trigonal In6N5As (P31m) (-2.4% uniaxial strain along [11-20]) was studied in r²SCAN, where its volume per atom equals 17.1 A^3/atom.
Within r²SCAN, In5GaTe8 (I-4) (at 1.5 GPa) is found to have a volume per atom of 31.7 A^3/atom.
Within SevenNet-0+D3(BJ) (machine-learned potential), trigonal LuHBrI (P3m1) is found to have a volume per atom of 22.6 A^3/atom.
TiO2(B) (C2/m) (-0.5% uniaxial strain along [100]) was studied in rigid-ion Morse (force field) (remark: doubtful: it relaxed to a cell whose proportions differ from the given one's by over 8%), where its volume per atom equals 12.2 A^3/atom. Experimentally, unstrained TiO2 (P42/mnm) has a volume of 10.41 Å³/atom (diffraction).
rhombohedral InYCO (R-3m) was studied in LAK, where its volume per atom equals 16.2 A^3/atom.
BaAl2HfO6 (P4/mmm) was studied in PBEsol, where its volume per atom equals 10.3 A^3/atom.
Within HSE06, FrCsNaSb (P-3m1) is found to have a volume per atom of 47.9 A^3/atom.
Within PBEsol, orthorhombic ordered Ta3W0.5Mo0.5 (Pmmm) is found to have a volume per atom of 17.0 A^3/atom.
Within PBEsol, Sm2Ni2In (Cmmm) is found to have a volume per atom of 20.8 A^3/atom.
Within r²SCAN, tetragonal LuBaTe2F (P4/mmm) is found to have a volume per atom of 30.7 A^3/atom.
Within PET-MAD-S 1.6 (machine-learned potential), MnP-type MoAs (Pnma) (+1.5% uniaxial strain along [010]) is found to have a volume per atom of 16.5 A^3/atom.
Within BEEF-vdW, monoclinic yttrium hafnium zirconium oxide (Y4Hf3Zr3O18) (Cm) (at 5 GPa) is found to have a volume per atom of 14.0 A^3/atom.